Crystal & Symmetry & System & experiment & Functional & Remark & Result \\
\hline
ordered Sn$_{0.625}$Ge$_{0.375}$ & Cm, No. 8 & Cm order with 75% unlike pairs & - & r²SCAN+D3(BJ) & - & calculated band gap 0.00 eV \\
Ta$_{3}$Mo$_{3}$C$_{4}$ & P3m1, No. 156 & +1.6% biaxial strain in the (0001) plane, other dimensions held & - & PET-OMat-S (machine-learned potential) & - & ΔE vs. the undeformed cell 11.32 meV/atom; mean in-plane normal stress in the tension-positive convention 8.917 GPa \\
Na6TiCrO7 & Pc & - & - & PBE+U & - & atomic volume 15.3 Å^3/atom \\
HfZrTi$_{2}$O$_{8}$ & Pmm2, No. 25 & at 7.5 GPa & - & PBEsol & - & atomic volume 10.0 Å^3/atom \\
BaSnZr$_{2}$O$_{6}$ & Pmm2, No. 25 & +1% biaxial strain in the (001) plane & - & PBE0@PBE & - & calculated band gap 4.78 eV \\
Cd$_{5}$ZnS$_{5}$Se & P3m1, No. 156 & at 1 GPa & - & PBE & - & volume strain ε$_{V}$ -1.803 % \\
NaMnO$_{2}$ & P2/c, No. 13 & - & NaMnO2 (C2/m): ordered moment = 2.92 μB (for Mn, neutron powder diffraction) & PBEsol & - & largest local magnetic moment (spin contribution) 3.432 Bohr magnetons \\
Al$_{2}$NP & P3m1, No. 156 & - & - & r2SCAN & - & atomic volume 14.9 Å^3/atom \\
WMo$_{3}$Se$_{2}$Te$_{6}$ & P3m1, No. 156 & - & - & rev-vdW-DF2 & - & calculated band gap 0.18 eV \\
Cd$_{2}$GeSiN$_{4}$ & Pc, No. 7 & - & - & SevenNet-0 (machine-learned potential) & - & frequency of the lowest Γ-point optical mode (negative values denote imaginary frequencies) 86.04 cm⁻¹ \\
tetragonal GeO$_{2}$ & - & +2% biaxial strain in the (100) plane, other dimensions held & unstrained GeO2 (rutile, P42/mnm): band gap = 4.68 eV & RPBE & - & calculated minimum direct energy gap 0.774 eV \\
Zn2Pd3 & Fmmm & - & - & r2SCAN & - & atomic volume 14.2 Å^3/atom \\
ordered Sn$_{0.5}$Ge$_{0.5}$ & Fm-3m, No. 225 & - & - & r²SCAN+rVV10 & - & density of states within about 0.2 eV of the Fermi energy 0.511 states/eV per atom \\
Ag5InAsO6 & P312 & +1.5% biaxial strain in the (0001) plane & - & LDA & - & density of states within about 0.4 eV of the Fermi energy 0.133 states/eV per atom \\
Li2SrTa2S7 & I4/mmm & - & - & PBEsol & - & density of states within about 0.4 eV of the Fermi energy 0.159 states/eV per atom \\
alpha-PbO2-type MgF$_{2}$ & - & - & MgF2 (P42/mnm): band gap = 12.4 eV (reflectance) & LDA & - & calculated minimum direct energy gap 6.712 eV \\
gray antimony (Sb) & - & - & volume = 29.96 Å³/atom (4 K, diffraction) & PET-OMat-S (machine-learned potential) & - & atomic volume 32.0 Å^3/atom \\
TaPtSi$_{2}$ & P4/mmm, No. 123 & - & - & PBE+SOC & - & density of states within about 0.2 eV of the Fermi energy 0.508 states/eV per atom; ⟨v$_{F}$⟩ 5.070 10⁵ m/s \\
SnGeSb4S8 & P1 & - & - & PBE & - & calculated band gap 1.25 eV \\
Cu$_{2}$S & Pn-3m, No. 224 & -1.5% biaxial strain in the (001) plane & unstrained Cu2S (P43212): volume = 15.02 Å³/atom (diffraction) & PBEsol & - & atomic volume 19.5 Å^3/atom \\
TiSi & Cmmm, No. 65 & -2% uniaxial strain along [100] & - & LDA & without LO-TO splitting & top zone-centre optical mode 371 cm⁻¹ \\
Cu3Au-type PtCu$_{3}$ & - & - & - & revPBE & doubtful & ⟨v$_{F}$⟩ 5.906 10⁵ m/s \\
Si$_{3}$Ge$_{2}$Sn & P3m1, No. 156 & -0.5% biaxial strain in the (0001) plane & - & PBEsol & without LO-TO splitting & top zone-centre optical mode 465 cm⁻¹ \\
WSeO6 & P6/mmm & - & - & PET-OMat-S (machine-learned potential) & without LO-TO splitting & top zone-centre optical mode 1029 cm⁻¹ \\
LiBeAs & P4/nmm, No. 129 & -2% uniaxial strain along [100] & - & PET-OMat-S (machine-learned potential) & - & frequency of the lowest Γ-point optical mode (negative values denote imaginary frequencies) 119.0 cm⁻¹ \\
Ba2InSbSe5 & Cmc21 & +3% biaxial strain in the (001) plane & - & LDA & - & hole conductivity effective mass (directional harmonic mean) 0.553 m_0; ΔE vs. the undeformed cell 9.683 meV/atom; mean in-plane normal stress in the tension-positive convention 1.810 GPa \\
In$_{2}$GaYN$_{4}$ & Pm, No. 6 & -2% uniaxial strain along [001] & - & r2SCAN & - & conduction-band effective mass 0.15 m_0 \\
VFeTiO5 & Cm & - & - & r2SCAN & - & magnetic moment per atom 0.00 μB per atom \\
orthorhombic perovskite LaScO$_{3}$ & - & +3% uniaxial strain along [100] & - & r2SCAN & - & ΔE vs. the undeformed cell 7.024 meV/atom; applied uniaxial stress (σ > 0 for tension) 5.637 GPa \\
InTe & Fm-3m & at 1 GPa & - & AM05 & without LO-TO splitting & top zone-centre optical mode 97 cm⁻¹ \\
ordered Sn$_{1.5}$Ge$_{0.5}$C & P3m1, No. 156 & - & - & PET-OMAD-S (machine-learned potential) & - & c$_{44}$ 37.65 GPa \\
SrGeMoO$_{6}$ & P312, No. 149 & -2.25% biaxial strain in the (11-20) plane & - & PBE & - & (11-20) out-of-plane strain 2.006 % \\